Calculated properties

Compound & Space group & Case & experiment & Functional & Remark & Result \\
\hline
AgFeS2O8 & C2/m & neutral O interstitial, 36-atom cell & - & r2SCAN & not the ground state & net spin moment of the cell 15 μB; largest spin moment on one atom 4.056 μB \\
Cu2AgSr(11-20) & R3m, No. 160 & 4.3-Å-thick slab & - & r2SCAN & - & surface energy 0.88 J/m2 \\
Hf4TiSSe9 & - & sheet & - & LDA & - & electron affinity 5.41 eV \\
monoclinic WO3 & P21/c, No. 14 & Al dopant on a W site (site 2 of 2), 1 of 8 replaced & - & r2SCAN & - & net spin moment of the cell 3 μB; largest spin moment on one atom 0.862 μB \\
NiIr2O6(001) & P42/mnm, No. 136 & 13.9-Å-thick slab & - & optB88-vdW & - & magnetic moment 0.25 μB/atom \\
In3Ga2As2Sb3 & R3m & - & - & HISS & - & theoretical smallest direct gap 0.244 eV \\
Ni2Pd13(100) & P-1, No. 2 & 9.3-Å-thick slab & - & PBEsol & - & work function 5.02 eV \\
TiSnSe4 & P2/c & - & - & r²SCAN+D3(BJ) & - & lattice constant a 6.136 Å; lattice constant b 7.494 Å; lattice constant c 6.389 Å; β of the conventional cell 90.74 ° \\
AgNi2Sc & P4/mmm, No. 123 & - & - & r²SCAN+rVV10 & - & formation energy -0.24 eV/atom \\
Y2RuCo & P4/mmm & Mn substituting for Co, 1 in 8 & - & r2SCAN & doubtful: the cells may be in different spin or electronic states, so their differences needn't come from the stated change & density of states within about 0.4 eV of the Fermi level 0.715 states/eV per atom; net spin moment of the cell 7.657 μB \\
Pd2SrAs4 & I4/mmm, No. 139 & - & - & PBEsol & - & formation energy -0.42 eV/atom \\
monoclinic WNiO4 & - & Ti dopant on a W site, 1 of 4 replaced & WNiO4 (P2/c): optical gap 3.0 eV (from a Tauc plot that assumes an indirect gap, at room temperature, by optical absorption, on a platelet of compacted powder) & r²SCAN+rVV10 & not the ground state & theoretical widest gap near the Fermi level 0.874 eV; theoretical gap between filled and empty levels 0.000 eV \\
Tl2AgPdCl6 & I4/m, No. 87 & Cd dopant on a Tl site, 1 of 6 replaced & - & r2SCAN & - & change in volume per atom 0.912 % \\
AgBaSbSe3(010) & P21/m, No. 11 & 10.6-Å-thick slab & - & HISS+SOC & - & ionization potential 4.97 eV \\
SnPd5Mg6 & C2/m, No. 12 & neutral Pd vacancy (site 3 of 3), 24 atoms/cell & - & r2SCAN & - & mean outward shift of the defect site's first shell of neighbours 0.005 Å; largest shift of a host atom 0.088 Å \\
MoHfSi4(110) & P4/mmm, No. 123 & 9.1-Å-thick slab & - & LDA & - & work function 4.42 eV \\
PtN2 & Pa-3, No. 205 & vanadium dopant on a Pt site, 1 of 8 replaced & - & MN15 & - & theoretical widest gap near the Fermi level 1.980 eV; theoretical gap between filled and empty levels 0.000 eV; largest spin moment on one atom 1.832 μB \\
zircon-type LuVO4 & I41/amd & Ni substituting for V, 1 in 6 & - & r²SCAN+rVV10 & - & substitution energy 9.56 eV \\
AlGaNP & Pmn21, No. 31 & Mn dopant on an Al site, 12.5% Mn doping & - & r2SCAN & - & net spin moment of the cell 4 μB; largest spin moment on one atom 3.421 μB \\
Bi2Ba2Se5 & P-3m1, No. 164 & - & - & HSE06+D3(BJ) & - & theoretical widest gap near the Fermi level 1.031 eV; theoretical gap between filled and empty levels 1.031 eV \\
Mg2SeI2 & P-3m1 & sheet, 1 layer & - & PBEsol+D3(BJ) & - & ionization potential 6.25 eV \\
Sc4AsTe3 & Cmmm, No. 65 & Sb dopant on an As site, 1 of 4 replaced & - & r2SCAN & - & lattice constant a 8.279 Å; lattice constant b 11.65 Å; lattice constant c 4.089 Å; mean distance from the doped site to its 6 nearest neighbours 2.891 Å; change in volume per atom 1.383 % \\
Sr2Zn4InAl3 & C222 & - & - & vdW-DF-cx & - & density of states within about 0.4 eV of the Fermi level 0.375 states/eV per atom \\
YTe2 & P4/nmm & - & - & PET-OMAD-S (machine-learned potential) & - & volume 28.0 Å³/atom \\